At the BLYP level, B1 magnesium sulphide shows an atomic volume of 18 Å³/atom. When it is measured, the volume is 17.61 Å³/atom (diffraction).
At the revTPSS level, high-temperature Ru2Ge3 shows an atomic volume of 15 Å³/atom. Experiment gives it a volume of 14.76 Å³/atom (diffraction).
According to HSE06 hybrid DFT, Ba5Ta4O15 (P-3m1, No. 164) has an atomic volume of 14 Å³/atom. As measured, it has a volume of 14.29 Å³/atom (298 K, diffraction).
At the DFT (PBEsol) level, CrC6O6 (Pnma) shows an atomic volume of 19 Å³/atom. In experiments on it, the volume is 14.88 Å³/atom (11 K, diffraction).